YbNi4As2 (P42/mnm): calculated and measured properties

Band gap
- calculated, r²SCAN: 0.00 eV
- calculated, PBEsol: 0.00 eV
- calculated, r2SCAN+rVV10: 0.00 eV
- calculated, HSE06: 0.00 eV
- experiment: 0 eV (a metal, no gap)

Lattice constant a
- calculated, r²SCAN: 7.209 Å
- experiment: 7.204 Å (powder X-ray diffraction)

Lattice constant c
- calculated, r²SCAN: 3.7 Å
- experiment: 3.751 Å (powder X-ray diffraction)